Computed values

ZnCdC2O6 (R-3, no. 148), neutral C self-interstitial (C_{i}), 40-atom cell, μi = μi(pure element) | PBE+D3 (remark: doubtful: it includes the strain energy of another functional's geometry) | formation enthalpy: 3.9 eV
Ru2Pt (Immm, no. 71) | BLYP | N(E) within ~0.2 eV of EF: 0.864 states/eV per atom | mean Fermi speed: 4.729 10⁵ m/s
HAlO2 (Pa-3), (001) surface, 4.8 Å film | GGA-PBEsol | electron affinity (EA): 2.5 eV
ZrTi3Si4 (Cmc21, no. 36), neutral Zr vacancy defect (Vac_{Zr}), 32-atom cell, μi = μi(pure element) | PET-OMat-S (machine-learned potential) | formation enthalpy: 3.3 eV
(001) LiGaO2 surface (I41/amd, no. 141), 8.5 Å slab | LDA | calculated minimum direct band gap: 2.047 eV [experiment: bulk LiGaO2 (Pna21): band gap = 5.2 eV]
Pt, (111) slab, approximately 14 Å thick, with Au on the outermost Pt sites | PW91 | N(E) within ~0.2 eV of EF: 1.216 states/eV per atom
(11-20) MgCdSSe surface (P3m1, no. 156), 10.4 Å slab | PBE0@PBE | calculated energy gap: 3.5 eV
Pb3SnTeS3 (P4/mmm) | MACE-MPA-0 (machine-learned potential) | formation energy from the elements: -0.5 eV/atom
(11-20) CuInTe2 surface (P3m1, no. 156), 4.4 Å slab | RPBE | ionization potential: 4.8 eV
B1 YN, neutral N vacancy defect (Vac_{N}), 32-atom supercell, Y-rich conditions | AM05 (remark: doubtful: it includes the strain energy of another functional's geometry) | formation enthalpy: -0.3 eV
PbAl2O4 (Ama2, no. 40) | SevenNet-l3i5 (machine-learned potential) | formation energy from the elements: -2.5 eV/atom
2H-MoTe2, neutral H in an interstitial position (H_{i}), supercell of 24 atoms | rVV10 | calculated widest band gap in the vicinity of the Fermi level: 0.526 eV | calculated HOMO-LUMO gap: 0.000 eV [experiment: MoTe2 (P63/mmc): band gap = 0.85 eV (ionic gate spectroscopy)]
rock-salt PbTe (Fm-3m), Bi substituting for Pb, 1 in 16 | AM05 | calculated widest band gap in the vicinity of the Fermi level: 0.662 eV | calculated HOMO-LUMO gap: 0.000 eV [experiment: undoped PbTe (Fm-3m): band gap = 0.31 eV (direct)]
anatase HfO2 (I41/amd), (110) surface, 4.2 Å film | HSE06@PBE | electron affinity (EA): 2.1 eV [experiment: HfO2 (phase not stated): electron affinity = 2.7 eV]
galena (PbS) | GGA-PBE | formation energy from the elements: -0.6 eV/atom [experiment: formation enthalpy = -100.4 kJ/mol (298 K)]
KAgCu6O4 (R-3m, no. 166) | GGA-PBE | electron band mass: 3.30 m_0